DFT results

rhombohedral Ni3ZnY2 (R-3m) / PET-OMat-S (machine-learned potential) / mean atomic volume 16.2 Å^3/atom
Cs2AgCl7 (I4/mmm), +2.4% uniaxial strain along [001] / LDA / mean atomic volume 27.7 Å^3/atom
GeSi7 (Cm), -2.4% biaxial strain in the (001) plane / HSE06 / mean atomic volume 19.7 Å^3/atom
In2Al3N5 (R-3m) / PBEsol / mean atomic volume 10.0 Å^3/atom
tetragonal AlLi2F5 (P4/mmm) / PBEsol / mean atomic volume 12.3 Å^3/atom
rhombohedral K2FCl (R-3m) / LDA / mean atomic volume 22.1 Å^3/atom
rhombohedral AlIn3PAs3 (R3m), under uniaxial strain of -1.5% in the [1-100] direction / PBEsol / mean atomic volume 25.9 Å^3/atom
orthorhombic AuRbSe (Cmcm) / BEEF-vdW / mean atomic volume 36.1 Å^3/atom; vs experiment: volume = 31.76 Å³/atom (diffraction)
trigonal Mg2BaP2 (P-3m1) / SevenNet-0 (machine-learned potential) / mean atomic volume 25.7 Å^3/atom
tetragonal GaZn2LaMg (I-4m2) / PBEsol / mean atomic volume 20.3 Å^3/atom
monoclinic ZrSiC2 (Cm) / r2SCAN / mean atomic volume 12.4 Å^3/atom
trigonal Hf4S5Te3 (P3m1) / r2SCAN+rVV10 / mean atomic volume 25.5 Å^3/atom
trigonal B3As2Sb (P3m1) / LDA / mean atomic volume 14.6 Å^3/atom
monoclinic ScClI2 (Cm) / vdW-DF3-opt2 / mean atomic volume 40.5 Å^3/atom
monoclinic potassium fluoroselenite (P21/m), under uniaxial strain of +0.8% in the [100] direction / MACE-MPA-0 (machine-learned potential) / mean atomic volume 20.8 Å^3/atom
Al6NP5 (Pmm2) / r2SCAN+D3(BJ)-ATM / mean atomic volume 18.3 Å^3/atom
orthorhombic ZrHf2Ba3O9 (Cmmm) / HSE06 / mean atomic volume 14.6 Å^3/atom
tetragonal RhZrZn (P4/nmm) / LDA / mean atomic volume 15.6 Å^3/atom
ZnCd3SeTe3 (Pmm2) / r2SCAN / mean atomic volume 31.8 Å^3/atom
hexagonal GaNiTi (P-62m) / r2SCAN / mean atomic volume 13.6 Å^3/atom; vs experiment: volume = 14.08 Å³/atom (diffraction)
triclinic Ge2Al3GaO8 (P1) / r2SCAN / mean atomic volume 14.0 Å^3/atom
CaTiPt2Sn (I-4m2) / r2SCAN+SOC / mean atomic volume 20.6 Å^3/atom
hexagonal Al3AgY3Ge2 (P-62m) / PBEsol / mean atomic volume 19.9 Å^3/atom
rhombohedral Pd3Cd2Si (R-3m) / r2SCAN / mean atomic volume 16.5 Å^3/atom